Compound	Symmetry	Case	Method	Remark	Result	measured
GdPt4In	F-43m	-	r²SCAN	the magnetic order is undecided	magnetic moment 1.18 μB per atom	-
orthorhombic Ti3SnO8	Immm, orthorhombic	-	derived from HSE06, and from the study of self-trapping (r2SCAN, with the carrier's self-interaction removed), with any spin-orbit correction	-	computed band gap (including any spin-orbit correction) minus the self-trapped electron level depth 2.62 eV	-
cubic Na3AsSe3	P213, cubic	-	r²SCAN	-	magnetic moment 0.00 μB per atom	-
orthorhombic La3Pt4In4	Immm, orthorhombic	-	r²SCAN	-	average volume per atom 23.3 Å³ per atom	-
BaZnOSe	P63mc	-	r²SCAN	-	modulus of elasticity in shear 25 GPa; Young's modulus 66 GPa	-
rhombohedral Sc2GeTe4	R-3m, rhombohedral	neutral tellurium vacancy	r2SCAN+rVV10	-	change in total cell magnetization due to one vacancy 0.00 Bohr magnetons	-
orthorhombic Sc2Te	Pnma, orthorhombic	-	a learned potential, on slabs that it relaxed and DFT didn't	-	Wulff-averaged surface energy from slabs optimized by a machine learning interatomic potential without DFT relaxation 1.14 J m-2; Wulff area fraction of the main facet family from slabs relaxed with a machine-learning potential but not with DFT 14 %; flatness of the Wulff polyhedron based on surface slabs relaxed only with a machine-learned force field 1.1; elongation of the Wulff polyhedron based on surface slabs relaxed by a machine-learned force field instead of DFT 1.05; sphericity Ψ of the Wulff construction from slabs optimized with a machine-learned interatomic potential and not with DFT 0.97	-
orthorhombic lithium carbide	Immm, orthorhombic	-	HSE	-	computed energy band gap 4.73 eV	-
orthorhombic Sr5Fe5O14	Pmmm, orthorhombic	-	r²SCAN	-	modulus of elasticity in shear 87 GPa; Young's modulus 218 GPa	-
trigonal Li3Ni4Sn2	P-3m1, trigonal	-	r²SCAN	-	bulk modulus B_0 97 GPa	-
tetragonal MnAl3	I4/mmm, tetragonal	-	r²SCAN	-	average volume per atom 14.4 Å³ per atom	-
tetragonal CaPtSi3(110) slab	I4mm, tetragonal	-	r²SCAN	-	work function 4.18 eV	-
AlVO3	R3c	(11-20) surface	r²SCAN	-	specific surface energy 1.75 J m-2	-
orthorhombic SrCaSn	Pnma, orthorhombic	spin polarisation off	r²SCAN	-	ρ 3.99 g/cm3; cohesive energy 3.09 eV/atom; D(E_F) 0.025 per eV per atom	-
rhombohedral CuHf6N4	R-3m, rhombohedral	-	r²SCAN	-	ρ 13.11 g/cm3; E_compound − E_competing phases 70 meV per atom; cohesive energy 7.04 eV/atom; D(E_F) 0.31 per eV per atom	-
orthorhombic Er2Ir2Al	Immm, orthorhombic	-	r²SCAN	-	ρ 12.66 g/cm3; E_compound − E_competing phases -22 meV per atom; D(E_F) 0.41 per eV per atom	-
orthorhombic Mg2ZnAs2(101) slab	Ibca, orthorhombic	-	r2SCAN+rVV10	-	specific surface energy 0.77 J m-2	-
SrCaTiNbO6	F-43m	(110) surface	r2SCAN+rVV10	-	specific surface energy 1.50 J m-2	-
tetragonal ZnSnBi2(110) slab	I-42d, tetragonal	-	r2SCAN+rVV10	-	specific surface energy 0.52 J m-2	-
open-framework silicon (Si24)	Cmcm, orthorhombic	-	r²SCAN	-	average volume per atom 21.6 Å³ per atom	Si (Fd-3m): volume 20.02 Å³/atom (diffraction)
orthorhombic Ba3Au4Sb4	Immm, orthorhombic	-	r2SCAN+rVV10	-	bulk modulus B_0 62 GPa	-
t-zirconium oxide	-	-	HSE	-	computed direct band gap 5.80 eV	ZrO2 (tetragonal, P42/nmc): smallest direct gap 5.87 eV (film, nanostructure, 5 nm layers in Al2O3 nanolaminate, Al2O3 absorption subtracted, optical transmission and reflection)
orthorhombic Li3AlGeO5(010) slab	Pna21, orthorhombic	-	band alignment in G0W0 (on r2SCAN's bands)	-	G0W0 ionization potential of the most stable surface 8.65 eV; depth of the G0W0 quasiparticle conduction band edge below the vacuum level 1.04 eV	-
Cu2HgSnTeS3	Cm	-	r²SCAN	-	bulk modulus B_0 63 GPa	-